Computed values

PBEsol+SOC run on HNiOF in R3m, Pd on the Ni site, 1 of 7 replaced finished: highest spin magnetic moment among all atomic sites = 1.591 μ_B, maximum on-site orbital magnetic moment (absolute value) = 0.239 μ_B
r²SCAN run on Mg2PbMnO6 in R3 finished: highest spin magnetic moment among all atomic sites = 2.808 μ_B
r²SCAN run on K2CuO2, (110)-oriented slab, thickness: approx. 11 Å, indexing: ordered cell, substitution: Hg for outermost Cu finished: highest spin magnetic moment among all atomic sites = 0.422 μ_B
HLE16 run on NaBiHf2O6 in R3, N on the O site (2-fold site), 1 of 18 replaced (remark: doubtful: differences from other cells or methods may come from unequal k-meshes, smearings or other settings) finished: highest spin magnetic moment among all atomic sites = 0.632 μ_B
PBEsol+U run on ReCr2O6 in P4_2/mnm, (100) slab, 9.0 Å slab finished: highest spin magnetic moment among all atomic sites = 3.044 μ_B
PBEsol+U run on Ba2LaRuO6 in R-3 (remark: not the ground state) finished: highest spin magnetic moment among all atomic sites = 1.961 μ_B [experiment: Ba2LaRuO6 (P-1): ordered moment 1.96 μB (powder, for Ru, neutron diffraction)]
PBEsol run on alpha-NiMoO4 finished: highest spin magnetic moment among all atomic sites = 1.498 μ_B [experiment: ordered moment 1.45 μB (for Ni, 1.5 K, neutron powder diffraction)]
r²SCAN run on MnCu2TeO6 in R3 finished: highest spin magnetic moment among all atomic sites = 2.898 μ_B